Simulation summary

We ran MACE-MPA-0 (machine-learned potential) on B4Mn2Ta (Immm, #71) and found that its average volume per atom is 8.6 Å^3/atom. When AlN3Sc2 (C2/m, #12) is calculated with MACE-MPA-0 (machine-learned potential), the average volume per atom is 10.5 Å^3/atom. When TaRh (Pmma) is calculated with MACE-MPA-0 (machine-learned potential), the average volume per atom is 16.0 Å^3/atom. When Hg2SSe (R3m, #160) is calculated with Stillinger-Weber (force field), the average volume per atom is 26.6 Å^3/atom. We ran DFT (PBEsol) on BaGe2Mg2 (I4/mmm, #139) and found that its average volume per atom is 24.3 Å^3/atom. In experiments on it, the volume is 24.71 Å³/atom (diffraction). We ran DFT (PBEsol) on Cd2Cu3Si (P63/mmc, #194) and found that its average volume per atom is 14.3 Å^3/atom. We ran PET-OMat-S (machine-learned potential) on Al3FeNi4 (Cmmm, #65) (remark: not the ground state) and found that its average volume per atom is 11.9 Å^3/atom. When Rb2CuAuIBr5 (Fmm2) is calculated with r2SCAN meta-GGA, the average volume per atom is 33.0 Å^3/atom. We ran r2SCAN meta-GGA on molybdenum monoboride (P21/m, #11) and found that its average volume per atom is 10.3 Å^3/atom. Experimentally, MoB (I41/amd) has a volume of 10.23 Å³/atom (diffraction). We ran HSE06 hybrid DFT on HgNa2Se4Sn (I-4, #82) and found that its average volume per atom is 31.2 Å^3/atom. We ran r2SCAN meta-GGA on Ag8Rh (I4/mmm, #139) and found that its average volume per atom is 16.8 Å^3/atom. We ran PET-MAD-S 1.6 (machine-learned potential) on potassium lanthanum sulfide (R-3m, #166) and found that its average volume per atom is 29.0 Å^3/atom. In the lab, it shows a volume of 28.79 Å³/atom (300 K, diffraction). When AsBaPt2 (I-42d, #122) is calculated with PET-OMAD-S (machine-learned potential), the average volume per atom is 27.3 Å^3/atom. When Hf2Mg3Ni3Zr (Amm2, #38) is calculated with r2SCAN+rVV10, the average volume per atom is 16.8 Å^3/atom. We ran r2SCAN+rVV10 on Tl2ReCl2Br4 (C2/m) (remark: not the ground state) and found that its average volume per atom is 28.5 Å^3/atom. When UCdO4 (Cmmm) is calculated with LDA+SOC, the average volume per atom is 13.6 Å^3/atom. When UCdO4 (Cmmm) is measured, the volume is 14.09 Å³/atom (diffraction).